First-principles data

VNiRh2 [R-3m] | r2SCAN | net moment 0.1 μB per atom
La9In4C [I4/m] | r2SCAN | net moment 0.0 μB per atom
La3 Rh1 Sn1 [Amm2, #38] | r2SCAN | net moment 0.0 μB per atom
Ba2 Mn1 Pt4 Sn3 [P-4m2, #115] | r2SCAN | net moment 0.0 μB per atom
Ni5Pt6Zn [Cmmm] | r2SCAN | net moment 0.5 μB per atom
ScTi4In5 [P4/mmm] | r2SCAN | net moment 0.0 μB per atom
As1 C1 Mn1 V1 [P-3m1, #164] | r2SCAN | net moment 0.0 μB per atom
Ra2AcRuO6 [C2/m] | r2SCAN | net moment 0.0 μB per atom
As2 La3 [P-3m1, #164] | r²SCAN+rVV10 | net moment 0.1 μB per atom
Ni3 Pd1 [P6<sub>3</sub>/mmc, #194] | r2SCAN | net moment 0.6 μB per atom [experiment: Ni0.75Pd0.25 (alloy, Fm-3m): saturation moment per atom = 0.59 μB]
Eu1 Li3 Mn1 N3 [R-3, #148] | r2SCAN | net moment 0.9 μB per atom
MnRuRhSn [F-43m] | r2SCAN | net moment 0.0 μB per atom